First-principles data

Na2MgSnSe4 (I-4, #82), at a pressure of 2 GPa by r2SCAN (remark: without LO-TO splitting) -> highest zone-center phonon 327 cm-1
InSbSSe2 (P3m1, #156) by rVV10 (remark: without LO-TO splitting) -> highest zone-center phonon 207 cm-1
wurtzite GaAs, biaxial ε∥ = -3%, (11-20) plane by PET-OMAD-S+D3(BJ) (machine-learned potential) (remark: without LO-TO splitting) -> highest zone-center phonon 282 cm-1 [expt.: GaAs (P63mc): highest zone-centre phonon 267 cm⁻¹ (nanostructure, Raman scattering at room temperature)]
MgYIr2Ga2 (P-3m1, #164), +2% equibiaxial strain in (0001), other strain components zero by r2SCAN (remark: without LO-TO splitting) -> highest zone-center phonon 280 cm-1
Fe7Mn (Im-3m, #229) by SevenNet-0 (machine-learned potential) (remark: without LO-TO splitting) -> highest zone-center phonon 208 cm-1
ordered Sr0.25Ca0.75O (Pm-3m, #221) by PBEsol (remark: without LO-TO splitting) -> highest zone-center phonon 399 cm-1
Au2CdGeS3Se (Cm, #8) by HSE06 (remark: without LO-TO splitting) -> highest zone-center phonon 392 cm-1
Sb2GeS (I-42d) by r2SCAN (remark: without LO-TO splitting) -> highest zone-center phonon 186 cm-1
MgO2 (Pa-3) by LDA (remark: without LO-TO splitting) -> highest zone-center phonon 931 cm-1
rock-salt PbSe (Fm-3m, #225), biaxial ε∥ = -1.2%, (110) plane by r2SCAN (remark: without LO-TO splitting) -> highest zone-center phonon 50 cm-1 [expt.: unstrained PbSe (NaCl type, Fm-3m): zone-centre TO phonon 44 cm⁻¹ (77 K)]
ordered Mg0.5Hg0.5S (P-4m2, #115), at a pressure of 2 GPa by PBEsol (remark: without LO-TO splitting) -> highest zone-center phonon 370 cm-1
antifluorite Li2Te, biaxial ε∥ = -1.5%, (001) plane by rev-vdW-DF2 (remark: without LO-TO splitting) -> highest zone-center phonon 327 cm-1
ordered BiSeBr0.75Cl0.25 (Cm, #8) by rVV10 (remark: without LO-TO splitting) -> highest zone-center phonon 186 cm-1
Cd2ZnSeTe2 (C222) by Stillinger-Weber (force field) (remark: doubtful: it relaxed to a cell whose proportions differ from the given one's by over 8%; without LO-TO splitting) -> highest zone-center phonon 239 cm-1
RbNbO3 (R3m, #160), in the KNbO3 lattice by SevenNet-l3i5 (machine-learned potential) (remark: without LO-TO splitting) -> highest zone-center phonon 574 cm-1
Al4CO4 (Cmc21, #36), biaxial ε∥ = -0.5%, (001) plane by r2SCAN (remark: without LO-TO splitting) -> highest zone-center phonon 926 cm-1
HgBe4S5 (I-4m2, #119) by PBEsol (remark: without LO-TO splitting) -> highest zone-center phonon 634 cm-1
VB2 (P63/mmc) by SevenNet-l3i5 (machine-learned potential) (remark: without LO-TO splitting) -> highest zone-center phonon 902 cm-1
CsRbTe2 (Pmc21), -1% biaxial strain in the (001) plane by r2SCAN (remark: without LO-TO splitting) -> highest zone-center phonon 170 cm-1
rutile SnO2 (P42/mnm, #136), +1.5% equibiaxial strain in (100), other strain components zero by HISS (remark: without LO-TO splitting) -> highest zone-center phonon 779 cm-1 [expt.: unstrained SnO2 (rutile, P42/mnm): highest zone-centre phonon 776 cm⁻¹ (single crystal, B2g, Raman)]
ramsdellite-type TiO2, biaxial ε∥ = +1.2%, (100) plane by PBEsol (remark: without LO-TO splitting) -> highest zone-center phonon 826 cm-1 [expt.: unstrained TiO2 (rutile, P42/mnm): highest zone-centre phonon 826 cm⁻¹ (Raman-active B2g mode)]
ordered GeS1.5Te0.5 (P3m1, #156) by rVV10 (remark: without LO-TO splitting) -> highest zone-center phonon 357 cm-1
ThOHCl (R-3m, #166) by r2SCAN+D4 (remark: without LO-TO splitting) -> highest zone-center phonon 1322 cm-1
ordered Hf1.5Zr0.5Sn (P-4m2, #115), biaxial ε∥ = -1%, (001) plane by PBEsol (remark: without LO-TO splitting) -> highest zone-center phonon 235 cm-1
TiNi (P4/nmm, #129) by PBEsol (remark: without LO-TO splitting) -> highest zone-center phonon 271 cm-1
Li2SrOsO6 (Fm-3m, #225) by MACE-MPA-0 (machine-learned potential) (remark: without LO-TO splitting) -> highest zone-center phonon 882 cm-1
NiPt5Cu4Ga2 (C2/m), at 4 GPa by MACE-MPA-0 (machine-learned potential) (remark: without LO-TO splitting) -> highest zone-center phonon 231 cm-1
CaMg2P2O8 (P-3, #147) by MACE-MPA-0 (machine-learned potential) (remark: without LO-TO splitting) -> highest zone-center phonon 1135 cm-1
Zr6PdIn (Pm-3) by HSE06 (remark: without LO-TO splitting) -> highest zone-center phonon 243 cm-1
Sc3Sb2Se (Immm), -2.4% uniaxial strain along [100] by HSE06 (remark: without LO-TO splitting) -> highest zone-center phonon 250 cm-1
LaFeCoP2 (I-4m2) by MACE-MPA-0 (machine-learned potential) (remark: without LO-TO splitting) -> highest zone-center phonon 368 cm-1
Au6MgAl (Fm-3m, #225) by PBEsol (remark: without LO-TO splitting) -> highest zone-center phonon 230 cm-1